Calculated properties

crystal  symmetry  case  experiment  theory  remark  result
tetragonal Ag2GaO12Te2YZn2  I41/acd, No. 142  -  -  HSE06  -  computed direct gap E_g^dir 2.23 eV
rhombohedral Bi2F4S  R3m, No. 160  -  -  HSE06  -  computed direct gap E_g^dir 3.47 eV
hexagonal MoO3  P63/mcm, No. 193  NSP calculation  MoO3 (orthorhombic alpha-MoO3, Pnma): smallest direct gap 3.2 eV (nanostructure, diffuse reflectance spectroscopy)  r2SCAN+U  -  computed direct gap E_g^dir 1.43 eV
rhombohedral O12WY6  R-3, No. 148  -  -  HSE06  -  computed direct gap E_g^dir 4.63 eV
orthorhombic AcO4Ta  Cmc21, No. 36  -  -  HSE06  -  computed direct gap E_g^dir 4.82 eV
Cd5OS4  I-4m2  -  -  HSE06  -  computed direct gap E_g^dir 1.74 eV; computed E_gap with SO coupling 1.72 eV
Cs4Zn2SnGeTe8  F222  -  -  HSE06  -  computed direct gap E_g^dir 1.67 eV; computed E_gap with SO coupling 1.41 eV
monoclinic CrNdOSSe  C2/m, No. 12  -  -  HSE06  4f levels left out  computed direct gap E_g^dir 1.83 eV
LiSm2IrO6  P21/c  -  -  HSE06  4f levels left out  computed direct gap E_g^dir 1.52 eV
monoclinic GeSbTe4Y  Cm, No. 8  -  -  HSE06  -  computed direct gap E_g^dir 0.91 eV
tetragonal CdHgLi2Rb2S4  P-4m2, No. 115  -  -  HSE06  -  computed direct gap E_g^dir 2.47 eV
InZrS3  P-3m1  -  -  HSE06  -  computed direct gap E_g^dir 2.06 eV